DFT results

According to r2SCAN+rVV10, hexagonal BiBa2Te (P6_3/mmc) has a calculated Eg of 0.74 eV.

When CoCrO4 (Cmcm) is measured, the volume is 11.92 Å³/atom (diffraction). At the r2SCAN+U level, tetragonal CoCrO4 (cobalt chromate) (I-4) shows a volume per atom of 20.0 Å³ per atom.

According to PBE force theorem, Monte Carlo, tetragonal FeZn3Se4 (P-4m2) (transition: Néel) has a Néel temperature from the magnetic force theorem of 241 K.

According to GGA-PBE, monoclinic MnCl2 (manganese(II) chloride) (Cm) has a maximum local magnetic moment of 4.33 Bohr magnetons, a magnetic polarization J of 0.00 T and an energy by which FM order is favored over the best competing order of -33 meV per magnetic atom.

At the GGA-PBEsol level, tetragonal In3TlSe4 (P4/nbm) shows a total magnetic moment per atom of 0.00 Bohr magnetons per atom.

In experiments on SO3 (P21/c), the volume is 13.78 Å³/atom (diffraction). According to r²SCAN, β-sulfur trioxide has a volume per atom of 13.9 Å³ per atom.

According to HSE, tetragonal Be4CaCN2 (P4/mmm) has a Heyd–Scuseria–Ernzerhof (HSE06) bulk modulus B of 169 GPa, a modulus of rigidity from HSE06 of 100 GPa and a Young's modulus E from the HSE06 hybrid functional of 252 GPa.

According to r²SCAN, orthorhombic HfLu2CaO6 (Pmn2_1) (no spin) has a heat of formation of -3.61 eV per atom.